First-principles data

1. MgHgZn2Te4 (space group I-42m): HSE06 hybrid DFT theoretical band gap 1.8 eV
2. SiGe3O8 (space group P-4), -2.4% biaxial strain in the (001) plane: DFT (PBEsol) lowest optical phonon at the zone centre (negative if imaginary) 46.82 cm⁻¹
3. InGa2P2As (space group I-4m2), at 2 GPa: GW (G0W0 from r²SCAN) theoretical band gap 1.8 eV
4. Cu3Ti (space group Fm-3m): HSE06 hybrid DFT volume 13 Å³ per atom
5. trigonal LN: r2SCAN meta-GGA lowest optical phonon at the zone centre (negative if imaginary) 156.1 cm⁻¹, mean electronic relative permittivity 4.903, long-wavelength refractive index (mean over directions) 2.214, birefringence (extraordinary less ordinary index) -0.057; vs lab value: electronic permittivity 4.5 (single crystal, at 1060 nm, square of refractive index at 1.06 um), refractive index 2.2 (at 1060 nm, 298 K), size of the birefringence 0.086 (single crystal, at 633 nm)
6. ZrFe2Si2 (space group I4/mmm): SevenNet-l3i5 (machine-learned potential) (remark: without LO-TO splitting) highest zone-center phonon 432 cm⁻¹
7. NaLiSrSiO4 (space group I-4), (001) in-plane biaxial strain of -2%: DFT-LDA theoretical smallest direct gap 4.945 eV
8. Fr2KYBr6 (space group Fm-3m): HSE06 hybrid DFT theoretical smallest direct gap 5.336 eV
9. ordered Ba0.75Ca0.25Te (space group Cmmm): r2SCAN meta-GGA lowest optical phonon at the zone centre (negative if imaginary) 44.17 cm⁻¹, mean lattice thermal conductivity at 300 K 3.136 W/(m K), mean lattice thermal conductivity at 300 K with a single isotope of each element 3.165 W/(m K)
10. AgY2 (space group P4/mmm): PET-MAD-S 1.6 (machine-learned potential) (remark: without LO-TO splitting) highest zone-center phonon 141 cm⁻¹
11. CsKSbF6 (space group P3m1), using the CsKBiF6 cell parameters: DFT (PBEsol) (remark: without LO-TO splitting) highest zone-center phonon 481 cm⁻¹
12. SrMg2H6 (space group P-31m): r2SCAN meta-GGA lattice constant a 5.138 Å, lattice constant c 5.114 Å, density 2.020 g/cm³, mean distance to the nearest neighbour 1.997 Å, mean distance from Mg to its 6 nearest neighbours 1.943 Å
13. YHfRuIr (space group I4/mmm): DFT (PBEsol) volume 18 Å³ per atom
14. Au2CdI4 (space group I-42m): DFT (PBEsol) elastic constant C13 13.70 GPa, elastic constant C33 19.87 GPa, elastic constant C44 9.08 GPa, Poisson's ratio (Hill average) 0.326, longitudinal speed of sound in a polycrystal 1.907 km/s, transverse speed of sound in a polycrystal 0.969 km/s
15. NaCaLaF6 (space group P3), (0001) in-plane biaxial strain of -3%: vdW-DF3-opt1 theoretical smallest direct gap 7.288 eV
16. SrNi3ZnAl (space group P2/m): DFT (PBEsol) density of states within about 0.2 eV of the Fermi level 0.580 states/eV per atom, shear modulus (Hill average) 51.28 GPa, Young's modulus (Hill average) 132.1 GPa, Drude plasma energy (mean over directions) 4.390 eV, resistivity times mean free path, ρλ (mean over directions) 12.06 10⁻¹⁶ Ω m², Poisson's ratio (Hill average) 0.288
17. Ca2Cu3 (space group P-3m1): DFT (PBEsol) density of states within about 0.2 eV of the Fermi level 0.555 states/eV per atom, Drude plasma energy (mean over directions) 5.136 eV, Drude plasma energy (in the basal plane) 5.438 eV, Drude plasma energy (along c) 4.473 eV, resistivity times mean free path, ρλ (mean over directions) 12.38 10⁻¹⁶ Ω m², resistivity times mean free path, ρλ (in the basal plane) 11.37 10⁻¹⁶ Ω m²
18. VPd2Pt (space group P4/mmm), (100) in-plane biaxial strain of -2.4%: DFT (PBEsol) volume 14 Å³ per atom
19. WNb2Mo3 (space group P4/mmm): r2SCAN meta-GGA volume 16 Å³ per atom
20. Sr3Zn4 (space group Immm): DFT (PBEsol) formation energy -0.2 eV per atom
21. InAl2P2N (space group I-4m2): HSE06 hybrid DFT theoretical band gap 1.1 eV
22. ordered Ga0.25Al0.75N (space group R3m), at 12 GPa: GW (G0W0 from HSE06) theoretical band gap 4.5 eV; vs lab value: Ga0.25Al0.75N (alloy, wurtzite, P63mc): band gap 5.25 eV (film, 300 K, deep-UV photoluminescence)
23. Mg3ZnTe4 (space group P-43m), +3% biaxial strain in the (111) plane: r2SCAN meta-GGA lowest optical phonon at the zone centre (negative if imaginary) 61.10 cm⁻¹, mean electronic relative permittivity 5.590, long-wavelength refractive index (mean over directions) 2.364, birefringence (extraordinary less ordinary index) -0.023
24. Mg2YSi2 (space group P4/mmm), (001) in-plane biaxial strain of +1.6%, no out-of-plane cell relaxation: PET-OMAD-S (machine-learned potential) (remark: without LO-TO splitting) highest zone-center phonon 470 cm⁻¹